{"formula": "SnTe3", "sg": "P4/mmm, #123", "xc": "HSE06", "calculated bandgap energy [eV]": 0.0}
{"formula": "Ba2SrCl6 (110) surface", "sg": "Immm, #71", "case": "film 8.2 angstroms in thickness", "xc": "r2SCAN", "calculated bandgap energy [eV]": 6.0}
{"formula": "ordered Ta0.75Nb1.25N3", "sg": "Pm, #6", "xc": "LDA", "calculated bandgap energy [eV]": 0.0}
{"formula": "Ni3AuBi8 (0001) surface", "sg": "R-3, #148", "case": "film 3.7 angstroms in thickness", "xc": "r2SCAN", "calculated bandgap energy [eV]": 0.0}
{"formula": "Ca2PtP", "case": "thin film exposing the (010) face, ca. 9 Å thick, in the ordered crystal's own setting, outermost Ca sites occupied by Sr", "xc": "optB88-vdW", "calculated bandgap energy [eV]": 0.0}
{"formula": "MgZn3O4", "sg": "I4/mmm", "case": "(100) surface, 8.5 Å film", "xc": "HISS", "calculated bandgap energy [eV]": 3.6, "experimental value": "Mg0.25Zn0.75O (alloy, wurtzite, P63mc): band gap = 3.8 eV (film, 300 K, optical absorption)"}
{"formula": "NiI3", "sg": "R-3, #148", "case": "2D form, 1 layer thick", "xc": "HSE06+D3(BJ)", "calculated bandgap energy [eV]": 0.0}
{"formula": "indium(I) selenide (In2Se)", "case": "thin film exposing the (001) face, ~9 Å thick, outermost In replaced by Li", "xc": "r2SCAN", "calculated bandgap energy [eV]": 0.0}